Computed values

## C40 TaSi2 (space group P6222)
DFT (r2SCAN) results
transport spin polarisation P$_{t}$ (negative for minority spin): 0.00 %
lowest plasma frequency ω$_{p}$ along any direction: 3.34 eV
free-carrier plasma frequency along the direction where it is highest: 4.20 eV
ρλ figure of merit: 19.7 10⁻¹⁶ Ω m²
best-axis ρλ product: 19.5 10⁻¹⁶ Ω m²
ρλ figure of merit along the least favorable axis: 20.3 10⁻¹⁶ Ω m²

## tetragonal BaCu$_{2}$O$_{2}$ (space group I4$_{1}$/amd), temperature: 300, bands: hse06, carriers: holes, doping: 19
strained cells' levels (r²SCAN, without spin-orbit coupling) results
hole deformation potential: 1.4 eV

## monoclinic Dy$_{2}$GeSe (space group C2/c), (24$\bar{1}$) facet
DFT (r2SCAN) results
work function φ: 3.76 eV

## orthorhombic zinc telluride (space group Cmcm)
r²SCAN+rVV10 results
ρ: 6.60 g/cm³
energy above the lowest-energy combination of other phases: 271 meV atom⁻¹
atomization energy per atom: 2.36 eV/atom
D(E$_{F}$): 0.26 per eV per atom
observed: ZnTe (ZnS type, F-43m): cohesive energy = 109 kcal/mol, or 2.36 eV per atom (atomization enthalpy at 298 K, thermochemical cycle); ZnTe (cubic, F-43m): density = 5.67 g/cm³ (single crystal)

## monoclinic Cs$_{2}$ZnGeTe$_{4}$ (space group C2/c), temperature: 300
r²SCAN+rVV10 results
r2SCAN BTE lattice thermal conductivity along c at room temperature: 0.23 W/m-K

## MnP-type platinum monogermanide (space group Pnma)
DFT (r2SCAN) results
formation energy from the elements: -0.47 eV/atom
observed: formation enthalpy = -90.79 kJ/mol (direct synthesis calorimetry)

## cubic YMg$_{3}$Hf$_{12}$C$_{4}$N$_{12}$ (space group Im$\bar{3}$m)
DFT (r2SCAN) results
bulk modulus B: 246 GPa

## rhombohedral germanium(II) selenide (space group R3m)
hybrid DFT (HSE06) results
calculated smallest direct band-gap energy E$_{g}$,dir: 0.76 eV
ρ: 5.39 g/cm³
observed: GeSe (Pnma): smallest direct gap = 1.15 eV (single crystal, room-temperature absorption), density = 5.6 g/cm³

## 2H-TaSe2 (space group P63/mmc)
DFT (r2SCAN) results
formation energy from the elements: -0.94 eV/atom

## orthorhombic distrontium cerium oxide (space group Pbca)
hybrid DFT (HSE06) results
calculated smallest direct band-gap energy E$_{g}$,dir: 4.23 eV

## tetragonal ZnAl$_{2}$SnN$_{4}$ (space group I$\bar{4}$2m), temperature: 300, grain: 20
hybrid DFT (HSE06) results
c-axis lattice thermal conductivity at room temperature from the Boltzmann transport equation with HSE06: 65.03 W/m-K

## Mg2NbO2F3 (space group Pm)
DFT (r2SCAN) results
mean atomic volume: 11.6 A^3/atom

## rhombohedral Cs$_{6}$ZnTl$_{6}$Ge$_{6}$ (space group R$\bar{3}$m)
hybrid DFT (HSE06) results
aa component of the lattice thermal conductivity tensor at room temperature (phonon Boltzmann equation, DFT-HSE06): 0.20 W/m-K
HSE06 phonon thermal conductivity in the b direction at room temperature from Boltzmann transport theory: 0.20 W/m-K
c-axis lattice thermal conductivity at room temperature from the Boltzmann transport equation with HSE06: 0.14 W/m-K
cutoff MFP giving half of the total lattice thermal conductivity at room temperature by the BTE with the HSE06 hybrid functional: 5.9 nm
average isotopically pure lattice thermal conductivity at room temperature (BTE, HSE06): 0.18 W/m-K
relative contribution of four-phonon processes to the scattering of heat-carrying modes at room temperature, from the Boltzmann transport equation with HSE06: 15.6 %

## hexagonal Mo$_{2}$Os$_{2}$N (space group P$\bar{6}$m2)
r²SCAN, with independent particles results
extinction coefficient κ of the film at a wavelength of 365 nm: 3.97
film refractive index at 365 nm: 4.15

## orthorhombic ZrSn$_{2}$O$_{6}$ (space group Cmmm), (100) facet
DFT (r2SCAN) results
E$_{surf}$: 1.30 J/m^2

## SiP4 (space group R-3m)
DFT (r2SCAN) results
formation energy from the elements: 0.15 eV/atom

## hexagonal HgIn$_{2}$Se$_{2}$ (space group P$\bar{6}$m2)
DFT (r2SCAN) results
calculated Kane energy at the minimum direct band gap: 3.56 eV

## chalcopyrite AgInSe2 (space group I-42d), bands: hse06, direction: fastest, kelvin: 300, field: 20, length: 50, screening: 0.05
ensemble Monte Carlo (on r²SCAN's valleys corrected by HSE06, with an input set by hand) results
remark: with an input chosen by hand
peak drift velocity v$_{p}$ of electrons: 2.02 10⁷ cm/s
E-field to attain 90% of max. electron velocity: 14 kV/cm
electron drift velocity under an applied field of 20 kV/cm: 2.02 10⁷ cm/s
average carrier energy for electrons under a 20 kV/cm applied field: 0.433 eV
average electron velocity over the first 50 nm at 20 kV/cm: 1.59 10⁷ cm/s
μ$_{e}$ along the field (Monte Carlo): 1600 cm²/(V s)

## orthorhombic Pd$_{4}$CdSi$_{3}$ (space group Pmn2$_{1}$), (100) facet
DFT (r2SCAN) results
E$_{surf}$: 1.02 J/m^2

## tetragonal LiZr$_{4}$N$_{5}$ (space group I4/m)
DFT (r2SCAN) results
lowest principal plasma energy: 4.34 eV
ω$_{p}$,mid/ω$_{p}$,max (principal values): 0.71
solar absorptivity of a planar surface: 48 %
light transmittance τ$_{v}$ of a layer of thickness 10 nm under daylight illumination: 76 %
LSPR quality factor −ε′/ε″ (λ = 633 nm): 0.73
reflectance at 633 nm: 52 %

## rhombohedral KInSnP$_{2}$ (space group R3m)
DFT (r2SCAN) results
bulk modulus B: 37 GPa

## hexagonal BaGa(BO$_{3}$)F$_{2}$ (space group P6$_{3}$/m), temperature: 300
hybrid DFT (HSE06) results
c-axis lattice thermal conductivity at room temperature from the Boltzmann transport equation with HSE06: 1.50 W/m-K

## tetragonal V$_{7}$SbO$_{20}$ (space group P4/n)
r²SCAN+rVV10, harmonic results
min ω$_{opt}$(Γ) (r2SCAN, < 0 if imaginary): 54 cm^-1
r2SCAN maximum zone-center phonon frequency without the nonanalytic correction: 1047 cm^-1
lowest r2SCAN vibrational frequency among modes that double the unit cell (negative for an imaginary mode): 27 cm^-1
largest imaginary phonon frequency (r2SCAN, given as negative, 0 if none): 0 cm^-1
highest phonon frequency calculated with r2SCAN: 1047 cm^-1
r²SCAN mean phonon frequency: 408 cm^-1

## orthorhombic NiGeS (space group Pca2$_{1}$)
Boltzmann equation in r²SCAN+rVV10 results
relative coherence contribution to the lattice thermal conductivity at room temperature (BTE, r2SCAN): 1.00 %
κ$_{L}$ anisotropy (max/min) at room temperature from the r²SCAN phonon BTE: 1.17
300 K lattice thermal conductivity (LTC) in the lowest-κ direction from r2SCAN Boltzmann transport calculations: 16.26 W/m-K
mean fractional phonon linewidth at room temperature from r²SCAN Boltzmann transport calculations: 0.40 %
average κ$_{L}$ at room temperature (BTE, r2SCAN): 17.39 W/m-K